DFT results

Ti$_{5}$N$_{2}$ (titanium nitride) (C2/c, #15) was studied in r²SCAN, where its E$_{form}$ equals -1.22 eV/atom.

CaBi2O4 (C2/c) was studied in r²SCAN, where its volume per atom equals 17.7 A^3/atom.

LaYbS3 (Cmcm) was studied in r2SCAN+rVV10, where its volume per atom equals 23.6 A^3/atom. When it is measured, the volume is 23.58 Å³/atom (diffraction).

Within HSE, magnesium zirconate (MgZrO$_{3}$) (R$\bar{3}$, #148) is found to have a calculated minimum vertical gap between the valence and conduction bands of 6.22 eV and a calculated energy gap including spin-orbit interaction of 6.20 eV.

ErRh6Ge4 (P-6m2) was studied in r²SCAN, where its E$_{form}$ equals -0.78 eV/atom.

Within RPBE, the (100) facet of Sr-Ga compound Sr$_{8}$Ga$_{7}$ (P2$_{1}$3, #198) is found to have an E$_{ad}$ of N using RPBE of -0.74 eV.

Within a learned potential, in random cells that it relaxed and DFT didn't, Lu$_{3}$Co$_{2}$Si$_{3}$ (lutetium cobalt silicide) (Cmcm, #63) (pair: Co Si) is found to have an E$_{ord}$ (MLIP energies, cells relaxed with the MLIP and not DFT) of 231 meV/atom.

Within learned potential, on a structure that it relaxed and DFT didn't, the (100) surface of Nb3Al2 (P4/mbm) is found to have a CO adsorption energy E$_{ads}$ by machine-learned force field (MLFF-optimised geometry, not re-optimised with DFT) of -2.50 eV.

Within r2SCAN+U, Sc3VO6 (Ia-3) is found to have a volumetric mass density of 4.06 g cm⁻³ and a signed distance to the hull of all other phases (positive above) of 14 meV/atom.

Within r²SCAN, Rb3W2N5 (I41) is found to have a volume per atom of 21.3 A^3/atom.

Within DFT-LDA, the (100) surface of Ti2MoIr (Fm-3m) is found to have a surface energy γ of 3.26 J/m2.

Within r2SCAN+rVV10, Zn$_{3}$BeSe$_{4}$ (zinc beryllium selenide) (I$\bar{4}$2m, #121) is found to have an E$_{form}$ of -0.85 eV/atom.

Li3CuAg4 (I4/mmm) was studied in r²SCAN, where its shear modulus G equals 15 GPa and its E equals 40 GPa.

the Tb-Pd-Sn compound TbPdSn (Pnma, #62) was studied in r²SCAN, where its bulk elastic modulus equals 101 GPa.

Within HSE, hafnium titanate (HfTiO$_{4}$) (P2$_{1}$2$_{1}$2, #18) is found to have a calculated minimum vertical gap between the valence and conduction bands of 4.37 eV.

Within r2SCANh, Sc3MoN4 (P2/c) is found to have a calculated minimum vertical gap between the valence and conduction bands of 1.45 eV, a calculated energy gap including spin-orbit interaction of 1.29 eV, a volumetric mass density of 5.46 g cm⁻³ and a signed distance to the hull of all other phases (positive above) of -15 meV/atom.